When strontium iron niobate (space group P4/mmm) is calculated with PBE+rVV10L (remark: doubtful: it includes the strain energy of another functional's geometry), the E_form is -2.55 eV/atom.

We ran DFT (PBEsol) on Ni3PdSi4 (space group Pm) (+2.4% uniaxial strain along [010]) and found that its volume per atom is 12.6 Å³/atom.

We ran DFT (PBE) on PdAg3 (space group Pnnm) and found that its electronic DOS in a window of about ±0.2 eV centered on the Fermi energy is 0.352 states/eV per atom.

We ran DFT-LDA on MgAg2In (space group Fm-3m) (uniaxial strain ε = -3% along [111]) (remark: doubtful: the k-mesh, or the interpolation on it, may be too coarse) and found that its electronic DOS in a window of about ±0.2 eV centered on the Fermi energy is 0.215 states/eV per atom and its Fermi velocity averaged over the Fermi surface is 13.58 10⁵ m/s.

We ran DFT (PBEsol) on NiCo2Se4 (space group Fd-3m) (-2% biaxial strain in the (001) plane) and found that its volumetric mass density is 7.282 g/cc, its average nearest-neighbor distance ⟨dNN⟩ is 2.263 Å, its minimum first-shell coordination distance d_min of Ni is 2.239 Å, its longest Ni–X distance (X = first-shell neighbor) is 2.239 Å and its (001) out-of-plane strain is 1.870 %.

We ran PBEsol+D3(BJ) on GaAl2Sb2As (space group P3m1) (remark: without LO-TO splitting) and found that its maximum zone-center phonon frequency (no LO-TO splitting) is 367 cm^-1.

When CuSn3O4 (space group P4mm) is calculated with DFT-LDA (remark: doubtful: it includes the strain energy of another functional's geometry), the E_form is -1.25 eV/atom.

We ran DFT (r2SCAN) on In2GaP3 (space group Imm2) (+2.25% shear strain between [010] and [001]) and found that its lowest optical-branch frequency at the BZ center (negative for an imaginary mode) is 70.44 cm^-1.

Measurements on unstrained SiO2 (hexagonal, P3121) find a band gap of 8.9 eV (direct). We ran hybrid DFT (HSE06) on orthorhombic tridymite (silica) (space group C2221) ((001) plane strained biaxially by -1%) and found that its computed VBM–CBM gap is 7.32 eV.

We ran DFT (PBEsol) on a two-dimensional structure of molybdenum diselenide and found that its ionization energy is 5.36 eV.

When LaN (Fm-3m) is measured, the volume is 18.30 Å³/atom (diffraction). We ran SCAN on rock-salt lanthanum nitride and found that its volume per atom is 18.5 Å³/atom.

We ran DFT (PBE) on Li2GdIn (space group Fm-3m) and found that its total magnetic moment per atom is 1.77 Bohr magnetons per atom.

We ran DFT (PBE) on Sr2TiSnO6 (space group P4/mmm) (under 2 GPa pressure) and found that its volume per atom is 12.9 Å³/atom.

We ran rev-vdW-DF2 on FeB2N3 (space group R32) ((0001) plane strained biaxially by -2.4%) and found that its volume per atom is 8.7 Å³/atom.

When CaSrSn2O6 (space group P4/mmm) (under 12 GPa pressure) is calculated with rigid-ion Morse (force field) (remark: without LO-TO splitting), the maximum zone-center phonon frequency (no LO-TO splitting) is 932 cm^-1.

As measured, HgTe (zinc blende, F-43m) has a highest zone-centre phonon of 116 cm⁻¹ (film, 1.5 K, resonant Raman scattering). When zinc-blende mercury telluride (uniaxial strain ε = +2.4% along [001]) is calculated with MACE-MPA-0+D3(BJ) (machine-learned potential) (remark: without LO-TO splitting), the maximum zone-center phonon frequency (no LO-TO splitting) is 107 cm^-1.

In the lab, unstrained AlN (P63mc) shows a volume of 10.43 Å³/atom (diffraction). We ran PET-OMAD-S (machine-learned potential) on zinc-blende aluminum nitride ((111) plane strained biaxially by -1%) and found that its volume per atom is 10.3 Å³/atom.

Experimentally, In2O3 (cubic bixbyite, Ia-3) has a band gap of 2.9 eV (indirect). We ran HSE06@PBE on In2O3 (space group Pbcn) and found that its computed VBM–CBM gap is 2.42 eV.

When cubic perovskite cadmium zirconate is calculated with LAK, the electronic DOS in a window of about ±0.2 eV centered on the Fermi energy is 0.193 states/eV per atom.

We ran DFT (PBE) on a two-dimensional structure of vanadium(III) chloride and found that its computed VBM–CBM gap is 0.00 eV.

We ran SevenNet-0 (machine-learned potential) on Mg2Cu3O5 (space group R3m) and found that its lowest optical-branch frequency at the BZ center (negative for an imaginary mode) is 41.07 cm^-1.

When TiAlN2 (space group P4/mmm) is calculated with PET-OMat-S (machine-learned potential), the lowest optical-branch frequency at the BZ center (negative for an imaginary mode) is 255.7 cm^-1.

When bismuth antimonate (space group P-4m2) (under 5 GPa pressure) is calculated with DFT (PBEsol), the electronic DOS in a window of about ±0.2 eV centered on the Fermi energy is 0.182 states/eV per atom.

We ran DFT (PBEsol) on a two-dimensional structure of indium monoselenide and found that its ionization energy is 5.98 eV.

We ran rVV10 on AlBP2 (space group P-6m2) and found that its volume per atom is 21.9 Å³/atom.

We ran PET-OMAD-S (machine-learned potential) on CdZn4S5 (space group I-4m2) and found that its B0 is 72 GPa.

When Ir3AlPb2I2 (space group Imm2) is calculated with PET-OMat-S (machine-learned potential) (remark: doubtful: it includes the strain energy of another functional's geometry), the E_form is 0.13 eV/atom.

When NiZnSe2 (space group R-3m) ((0001) plane strained biaxially by -1.6%) is calculated with DFT (r2SCAN), the volume per atom is 16.6 Å³/atom.

When unstrained Fe0.5Ni0.5 (alloy, Fm-3m) is measured, the saturation moment per atom is 1.69 μB (experimental value quoted from Swartzendruber et al.). We ran DFT (r2SCAN) on L10 NiFe (uniaxially strained by +1.5% along [001], zero transverse strain) and found that its total magnetic moment per atom is 1.77 Bohr magnetons per atom.

In experiments on PbS0.5Se0.5 (alloy, Fm-3m), the band gap is 0.33 eV (300 K). When Pb2SSe (space group P4/mmm) is calculated with DFT (r2SCAN), the computed minimum direct band gap is 0.570 eV.

We ran DFT (PBEsol) on ZrSiC2 (space group Cm) and found that its avg. NN distance at the Zr site (4 neighbors) is 2.154 Å.

We ran rev-vdW-DF2 on CdGe2HfO5 (space group P3m1) and found that its volume per atom is 14.8 Å³/atom.